DFT results

PBEsol gives GaZn2SrGe [I4mm, tetragonal] a calculated band gap E_g of 0.0 eV. HSE12 gives Ti3C2Ga MAX phase a calculated band gap E_g of 0.0 eV. HISS gives ZnBeSi2As4 [I-42m, tetragonal] a calculated band gap E_g of 1.5 eV. evGW0@r2SCAN gives Cd2Pb4S3Se3 [C2/m, monoclinic] a calculated band gap E_g of 1.0 eV. r²SCAN predicts that SnGeSSe [R3m, rhombohedral] (under 1 GPa pressure) has a calculated band gap E_g of 0.3 eV. LDA predicts that Cu2PdFe [P4mm, tetragonal] (uniaxial [100] strain of -1%) has a calculated band gap E_g of 0.0 eV. HSE06 gives SnMnF6 [P-1, triclinic] a calculated band gap E_g of 4.1 eV. RS-DDH gives BaSiN2 [I-42d, tetragonal] a calculated band gap E_g of 3.5 eV. Measurements on BaSiN2 (Cmce) find an optical gap of 4.1 eV (roughly, at an unstated temperature). PBE0 gives Au4Sr4As3P [Imm2, orthorhombic] (-1% (001) biaxial strain) a calculated band gap E_g of 1.3 eV. PBEsol predicts that ZnMg3Se4 [Amm2, orthorhombic] (+1% (010) biaxial strain) has a calculated band gap E_g of 2.0 eV. DD-RSH-CAM gives ZrSn2F8 [C2/m, monoclinic] (+2.4% (001) biaxial strain) a calculated band gap E_g of 7.0 eV. sX-LDA gives IrB [P63/mmc] a calculated band gap E_g of 0.0 eV. HSE12s predicts that chalcopyrite zinc tin arsenide ((001)-plane biaxial strain: +1%, cell clamped out of plane) has a calculated band gap E_g of 0.7 eV. As measured, unstrained ZnSnAs2 (I-42d) has a band gap of 0.7 eV (polycrystal, thermal gap from Arrhenius slope of high-temperature conductivity). DD-r2SCANH predicts that LiCd2AlSe4 [I-4] (at 4 GPa) has a calculated band gap E_g of 3.5 eV. evGW0@PBEsol gives Hg3Se2Te [C2, monoclinic] a calculated band gap E_g of 0.9 eV. PBEsol predicts that BiPt4Mn4Sb3 [P-43m, cubic] has a calculated band gap E_g of 0.0 eV.